First-principles data

Calculations on V substituting for Ga in wurtzite GaP in P63mc (1 in 18) with r2SCAN yield an energy of substitution of 0.70 eV.

With LDA, we obtain for ZrS2IBr in P-1 (remark: doubtful: it includes the strain energy of another functional's geometry) a ΔEf of -1.49 eV per atom.

With HISS, we obtain for a (001) thin film of VSiO3 (about 10 Å thick, orientation given in the ordered crystal's axes, with selenium in place of the outermost oxygen) a total magnetic moment per atom of 0.50 Bohr magnetons per atom.

Calculations on a neutral tantalum-on-molybdenum antisite (Ta_Mo) in Ta2MoSi2C5 in P3m1, #156 (supercell size: 40 atoms, reference: pure elements) with MACE-MPA-0 (machine-learned potential) yield a formation enthalpy of -0.92 eV.

Calculations on Cs2PoCl2Br4 in I4/mmm, #139 with HISS+SOC yield a theoretical Eg (direct) of 3.112 eV and a hole eff. mass (directional harmonic avg.) of 1.669 m0.

Calculations on ZrNb3C3(11-20) in R3m, #160 (thickness t = 7.9 Å) with r2SCAN yield a theoretical electronic band gap of 0.00 eV.

With r²SCAN+D3(BJ)-ATM, we obtain for TiCu2Ga(110) in Fm-3m, #225 (thickness t = 6.3 Å) a density of electronic states g(E) within roughly 0.2 eV on either side of the Fermi level of 0.716 states/eV per atom.

With HSE06, we obtain for Sr4Sn2Bi5 in P-1, #2 a density of electronic states g(E) within roughly 0.4 eV on either side of the Fermi level of 0.393 states/eV per atom.

Calculations on SrAgCu2 in R3m, #160 with PET-MAD-S 1.6 (machine-learned potential) yield a Voigt–Reuss–Hill shear modulus of 24.15 GPa, an aggregate Young's modulus Y (VRH) of 62.80 GPa, an elastic constant C11 of 106.2 GPa, an elastic constant C12 of 41.29 GPa, an elastic constant C13 of 25.06 GPa and an elastic constant C33 of 83.37 GPa.

With mBEEF, we obtain for a cobalt dopant on an indium site (Co_In) in InSb-I (1 of 16 replaced) (remark: doubtful: it includes the strain energy of another functional's geometry) an energy of substitution of 1.39 eV.

Calculations on Ca2Ir2Ga in Immm with PET-OMAD-S (machine-learned potential) yield a bulk modulus of 98 GPa.

With PBEsol, we obtain for NbMo6 in R-3m, #166 an average volume per atom of 15.6 A^3/atom.

Calculations on Hf5MnSb2(101) in I4/mcm, #140 (thickness t = 4.9 Å) with r2SCAN yield a WF of 4.05 eV.

Calculations on ordered Cd0.5Hg0.5S(100) in P-4m2, #115 (thickness t = 14.5 Å) with r2SCAN yield a specific surface energy of 0.36 J m-2.

Calculations on SrCu2SiS4 in I-42m, #121 with N12 yield a hole eff. mass (directional harmonic avg.) of 0.793 m0.

With PBEsol, we obtain for Na4HgP2 in R-3m an a of 4.970 Å, a c-axis length of 25.39 Å, a mass density of 3.251 g/cm³, an average nearest-neighbor distance of 2.684 Å and a minimum distance between any two atoms of 2.384 Å. In the lab, Na4HgP2 (R-3m) shows a = 5.008 Å (single crystal, single-crystal X-ray diffraction).

Calculations on Bi substituting for Sn in BeAg2SnS4 in I-42m (1 in 4) with HSE06 (remark: doubtful: it includes the strain energy of another functional's geometry) yield an energy of substitution of 1.65 eV.

With r²SCAN+SOC, we obtain for Ir2PdGa3(101) in P4/mmm, #123 (thickness t = 14.0 Å) a density of electronic states g(E) within roughly 0.2 eV on either side of the Fermi level of 0.326 states/eV per atom.

Calculations on Ge substituting for P (site 2 of 5) in InAl5P5Sb in Cm (1 in 15) with r2SCAN yield an a of 13.39 Å, a lattice parameter b of 3.961 Å, a c-axis length of 11.41 Å, an avg. dopant–NN distance (4 neighbors) of 2.474 Å and a relative change in volume per atom of 0.583 %.

Calculations on Li2CdGeS4(110) in Pmn21, #31 (thickness t = 10.2 Å) with PBEsol yield a specific surface energy of 0.32 J m-2.

With PBEsol, we obtain for a sulfur dopant on an oxygen site (S_O) (site 4 of 4) in BaRuO4 in P21/c, #14 (1 of 16 replaced) (remark: doubtful: the cell isn't fully relaxed) an energy of substitution of 1.59 eV.

With PBEsol+DMFT, we obtain for a silver dopant on a niobium site (Ag_Nb) (5-fold site) in Ba2Nb5O9 in P4/mmm, #123 (1 of 10 replaced) a largest long-lived d-shell local moment in the paramagnetic state of 0.140 μB and a max. d-shell μ_inst of 1.550 μB.

Calculations on Ru substituting for Co in CoNiSi4 in Pmmn (1 in 4) with rSCAN yield a density of electronic states g(E) within roughly 0.4 eV on either side of the Fermi level of 0.218 states/eV per atom.

With PBEsol, we obtain for MgV2O6(001) in C2/c, #15 (thickness t = 5.4 Å) a theoretical electronic band gap of 2.76 eV.

With PBEsol, we obtain for a neutral barium-on-rhodium antisite (Ba_Rh) (5-fold site) in BaRh6Ge4 in P-6m2, #187 (supercell size: 33 atoms, reference: pure elements) a formation enthalpy of 4.33 eV.

With PBEsol, we obtain for FeGaAl in I4mm a bulk modulus of 159 GPa.

Calculations on the (010) surface of InAl3AsSb3 in Cm (8.7 Å film) with HSE06 yield a specific surface energy of 0.53 J m-2.

With HSEsol, we obtain for a (110) thin film of PtNiAl2 (t ≈ 8 Å, outermost Al atoms replaced with Fe) a WF of 4.83 eV.

With PBEsol, we obtain for MoPt4 in I4/mmm, #139 a bulk modulus of 290 GPa.

Calculations on Mg3Ni2PdGa3 in P-6 with r2SCAN yield an average volume per atom of 14.9 A^3/atom.

Calculations on Ge3Si4C3 in Cm, #8 with r2SCAN yield an a of 11.55 Å, a lattice parameter b of 3.399 Å and a c-axis length of 8.659 Å.

With r²SCAN+D3(BJ), we obtain for SrAgZnSi2(100) in I-4m2, #119 (thickness t = 6.4 Å) a WF of 3.79 eV.